Computed values

r2SCAN predicts that hexagonal BiTa$_{7}$O$_{19}$ [P$\bar{6}$c2] has an average volume per atom of 12.5 Å³ per atom. Measurements on BiTa7O19 (P-6c2) find a volume of 12.43 Å³/atom (diffraction).

r2SCAN gives monoclinic Cu$_{2}$ZnSiTeS$_{3}$ [Cm] an average volume per atom of 19.8 Å³ per atom.